Computed values

formula	space group	case	method	remark	ΔHf [eV atom⁻¹]	observed
MoPt2Co	Cmcm	-	SevenNet-l3i5 (machine-learned potential)	-	-0.3	-
CaMg2InO	P4/mmm	-	OFR2	doubtful: it includes the strain energy of another functional's geometry	-1.1	-
MoPt2-type VPt2	-	-	r2SCAN meta-GGA	-	-0.6	formation enthalpy -111.6 kJ/mol (direct synthesis calorimetry at 1473 K)
WPt2Co	Ama2	-	r2SCAN meta-GGA	-	-0.1	-
Zr2Ta2FeCo	P422	2 + 2 superlattice	r2SCAN meta-GGA	-	0.0	-
Ba2ScBiN6	P4/mmm	2 + 2 superlattice	PET-MAD-S 1.6 (machine-learned potential)	-	0.3	-
Sc4Mn2Fe2Si3Ge	Pm	2 + 2 superlattice	PET-OMat-S (machine-learned potential)	-	-0.6	-
MnFe2Ge	P4/mmm	-	WC	-	-0.1	-